| crystal | space group | case | functional | remark | result | measured |
|---|---|---|---|---|---|---|
| VNiGa | P6̄m2, #187 | - | HSE03 | - | DOS near EF (about ±0.2 eV) 0.521 states/eV per atom; mean carrier speed at the Fermi energy 1.671 10⁵ m/s | - |
| K₂SBr₆ | Fm3̄m, #225 | - | TPSS | - | computed bandgap energy 1.61 eV | - |
| CdTiTeO₆ (112̄0) | P312, #149 | d_slab = 7.7 Å | PBEsol | - | surface formation energy 1.15 J m-2 | - |
| hexagonal InGaO₃ | P6₃/mmc, #194 | Mo substitutional on In (MoIn), on 1 of 6 sublattice sites | PBEsol+DMFT | - | largest local d moment surviving at long times in the paramagnet 2.810 μ_B; highest instantaneous on-site magnetic moment of the d electrons 2.968 μ_B | - |
| orthorhombic AgInS₂ (1 0 0) | - | d_slab = 14.0 Å | WC | - | computed bandgap energy 0.77 eV | bulk AgInS2 (Pna21): band gap = 1.98 eV (300 K, polarized electroreflectance) |
| BaCu₃O₄ | Cmmm, #65 | Co substitutional on Cu (CoCu) (site 2 of 2), on 1 of 12 sublattice sites | vdW-DF2 | doubtful: the moment doesn't fit the electron count, so bands are partly filled on this k-mesh | net spin magnetization integrated over the cell 4.358 μ_B; maximum local spin moment 1.430 μ_B | - |
| Ca₃N₂ (112̄0) | P3̄m1, #164 | d_slab = 9.6 Å | r2SCAN | - | electron affinity 1.97 eV | - |
| Co₅Ni₂Al₅ | C2, #5 | neutral Co vacancy defect (VCo) (next to 2 Al, 8 Co and 2 Ni), 36-site supercell, all Δμ = 0 relative to the elemental phases | PBEsol | - | formation energy E_f 1.56 eV | - |